First-principles data

Compound; Symmetry; Case; Theory; Volume [Å³/atom]; observed
Hf3ZrAu4Al4; Imm2, No. 44; -; r2SCAN+D3(BJ); 18; -
Ag5Al; P4/mmm, No. 123; +0.75% [100] uniaxial strain; HSE06; 17; -
Zr2VRe; R-3m, No. 166; -; r²SCAN; 18; -
ZnSe; P42/mnm, No. 136; -; Stillinger-Weber (force field); 25; ZnSe (F-43m): volume = 22.55 Å³/atom (diffraction)